Calculated properties

Ag2PbO2 in No. 15, +1.5% (001) biaxial strain by DFT (PBE) -> lattice parameter a 8.929 angstrom, b-axis lattice constant 9.266 angstrom, lattice constant c 6.269 angstrom, crystal density 7.966 g/cc, mean nearest-neighbour (NN) spacing 2.143 angstrom, shortest bond length from Pb to its first coordination sphere 2.280 angstrom [measured: Ag2PbO2 (C2/c): b = 8.704 Å (crystal structure refinement, on the paper's own axes)]
21R-SiC, +3% [1-100] uniaxial strain by SevenNet-l3i5 (machine-learned potential) -> ΔE vs. the undeformed cell 9.529 meV/atom, uniaxial stress (tension positive) 9.814 GPa
LuGe2 in No. 65 by rev-vdW-DF2 (remark: doubtful: the cell isn't fully relaxed) -> mean density of states in a window of roughly ±0.2 eV centred on E_F 0.368 states/eV per atom
CdPb3SeTe3 in No. 123 by r2SCAN meta-GGA -> calculated energy gap 0.00 eV